DFT results

At the HSE06, on the structure from r2SCAN+rVV10, of the electrons alone, at long wavelengths level, cubic TaMnTe (F-43m) shows a HSE06 birefringence of 0.000 and a refractive index from the HSE06 hybrid functional of 4.532.
At the r2SCAN with independent particles and HSE06's gap, at long wavelengths level, rhombohedral MoTe<sub>2</sub> (R3m) (gap: HSE06, wavelength: 2000, thickness: 500) shows a n(0) (IPA) of 4.06 and a zero-frequency birefringence at the independent-particle level of 0.546. As measured, MoTe2 (2H, P63/mmc) has a refractive index of 4.84 (at 1550 nm, in the basal plane, spectroscopic ellipsometry). As measured, MoTe2 (P63/mmc) has a size of the birefringence of 1.54 (roughly, negative, for light of 1,550 nm, by spectroscopic ellipsometry, on exfoliated multilayer flakes).
At the r2SCAN meta-GGA level, LiAlW2Si3N8 (Cm) shows a volume per atom of 10.5 A^3/atom.
According to r2SCAN+U, rhombohedral Mn<sub>3</sub>Ag<sub>4</sub>O<sub>8</sub> (R32) has a largest local moment of 2.67 μB, a μ<sub>0M</sub> of 0.59 T and a ferromagnetic stabilization energy relative to the lowest competing magnetic order of 5 meV per magnetic atom.
At the r2SCAN meta-GGA level, monoclinic Bi<sub>2</sub>Ca<sub>11</sub>O<sub>11</sub> (C2/m) shows a photon-energy span of the optically clear window above the lowest-lying plasmon mode of 2.26 eV, a width of the spectral range with hyperbolic behavior of 2.06 eV, a C* (CIE L*C*h) of 58, a CIELAB lightness of 76, a color coordinate a* of 1 and a colour coordinate b* of 58.
At the r2SCAN meta-GGA level, orthorhombic PtThSb<sub>3</sub>(100) surface (Pbcm) shows an E<sub>surf</sub> of 0.68 J/m².
At the r2SCAN meta-GGA level, hexagonal GeSi (P6<sub>3</sub>mc) shows an E<sub>form</sub> of 0.02 eV per atom.
According to r2SCAN meta-GGA, CuAu-ordered AlGaAs<sub>2</sub> has a shear modulus μ of 46 GPa and an elastic modulus (E) of 115 GPa.
According to r2SCAN meta-GGA, monoclinic Ga<sub>4</sub>NaK<sub>3</sub>O<sub>8</sub> (P2<sub>1</sub>/c) has a net spin moment of 0.00 μ_B/atom.
According to r2SCAN meta-GGA, Si29C31 (Cm) has a shear modulus μ of 205 GPa and an elastic modulus (E) of 475 GPa.
At the Boltzmann equation in PET-MAD, on a structure that the potential relaxed and DFT didn't level, orthorhombic PdCuO<sub>2</sub> (Pmmm) (temperature: 300) shows a relative weight of the Wigner coherence term in κ<sub>lat</sub> at 300 K (BTE with an ML interatomic potential) of 0.30 %, a Γ<sub>4ph</sub>/Γ<sub>total</sub> of heat-carrying modes (300 K, BTE, ML potential) of 8.4 %, a κ-weighted median phonon MFP (MLIP, BTE, 300 K) of 73.5 nm, an aa component of the lattice thermal conductivity tensor at 300 K (phonon Boltzmann equation, ML interatomic potential) of 31.26 W/mK, a phononic thermal conductivity κ<sub>ph</sub> parallel to the crystallographic b axis at 300 K from the BTE with a machine learning potential (MLP) of 57.89 W/mK and a lattice thermal conductivity along the c axis at 300 K (BTE, MLIP) of 34.61 W/mK.
According to r2SCANh, rhombohedral Ti<sub>2</sub>PbBaO<sub>6</sub> (R3m) has an ε<sub>s</sub> of 134.9.